cubic CsPbF3 (space group Pm-3m) by PBE -> calculated band gap 2.8 eV
MgGeN2 (space group R-3m) by PBE+D3 -> calculated band gap 2.4 eV [observed: MgGeN2 (Pna21): band gap 4.28 eV (film, optical transmittance)]
(11-20)-oriented GaAlNP surface (space group R3m, rhombohedral), 7.1-Å-thick slab by PBE -> calculated band gap 1.0 eV
ZrSiO4 (space group F-43m), (110) surface, 5.8 Å film by r2SCAN -> calculated band gap 1.6 eV [observed: bulk ZrSiO4 (body-centred tetragonal, I41/amd): band gap 6.5 eV (approximate experimental value)]
Au3In2Bi (space group C2/m, monoclinic) by PBEsol+D3(BJ) -> calculated band gap 0.0 eV
In2GaB3N3P3 (space group P31m, trigonal) by PBE (remark: doubtful: the gap is so narrow that the bands may be crossed or inverted) -> calculated band gap 0.0 eV
SiSSe (space group P3m1, trigonal), isolated sheet, 3 monolayers by r2SCAN+D3(BJ) -> calculated band gap 0.5 eV
Ga5AlP6 (space group Cm, monoclinic) by HSE06@PBE -> calculated band gap 2.3 eV
IrRhO4 (space group Cmmm, orthorhombic) by r2SCAN -> calculated band gap 0.0 eV
(11-20)-oriented TiWC2 surface (space group R-3m, rhombohedral), 9.1-Å-thick slab by LDA -> calculated band gap 0.0 eV
YCo3Ni2 (space group Cmmm, orthorhombic) by r2SCAN -> calculated band gap 0.0 eV
Si (space group C2/m) by GFN1-xTB (tight binding) -> calculated band gap 0.4 eV [observed: Si (cubic, Fd-3m): band gap 1.11 eV]
tiemannite (mercury(II) selenide), (110) face, 11.1-Å-thick slab by HSE06 -> calculated band gap 0.9 eV [observed: bulk HgSe (F-43m): band gap 0.0 eV (zero-gap material)]
(100)-oriented theta-Al2Cu surface (space group I4/mcm, tetragonal), 12.0-Å-thick slab by PBE -> calculated band gap 0.0 eV [observed: bulk Al2Cu (Al2Cu type, I4/mcm): band gap 0 eV (a metal, no gap)]
Rb2CaH4, (001)-oriented film, ~15 Å thick, outermost H replaced by Br by HSE06 -> calculated band gap 4.8 eV
sodium metatantalate (NaTaO3) (space group R3c, rhombohedral), (11-20) face, 11.0-Å-thick slab by LDA -> calculated band gap 2.9 eV [observed: bulk NaTaO3 (perovskite, Pnma): band gap 4.0 eV (powder, solid-state synthesis at 850 °C)]
In2GaSb3 (space group Imm2, orthorhombic) by r2SCAN+rVV10 (remark: doubtful: the gap is so narrow that the bands may be crossed or inverted) -> calculated band gap 0.0 eV
(100)-oriented t-hafnium(IV) oxide surface, 7.1-Å-thick slab by RPBE -> calculated band gap 3.8 eV [observed: bulk HfO2 (amorphous): band gap 5.7 eV (electron energy loss spectroscopy)]
zinc telluride (ZnTe) (space group F-43m, cubic), (110) face, 13.1-Å-thick slab by HSEsol -> calculated band gap 2.3 eV [observed: bulk ZnTe (cubic, F-43m): band gap 2.26 eV (300 K)]
W3Se4S2, isolated sheet by SCAN -> calculated band gap 1.8 eV
(110)-oriented Li2GaPTe surface (space group P4/mmm, tetragonal), 7.6-Å-thick slab by PBEsol -> calculated band gap 0.0 eV
(100)-oriented TaNbN surface (space group P4/nmm, tetragonal), 6.3-Å-thick slab by PBE -> calculated band gap 0.0 eV
ditantalum pentoxide (Ta2O5) (space group Cmmm, orthorhombic), (110) face, 11.1-Å-thick slab by PBE -> calculated band gap 2.4 eV [observed: bulk Ta2O5 (phase not stated): band gap 3.9 eV]
(11-20)-oriented YSc surface (space group P-6m2, hexagonal), 13.8-Å-thick slab by PBEsol -> calculated band gap 0.0 eV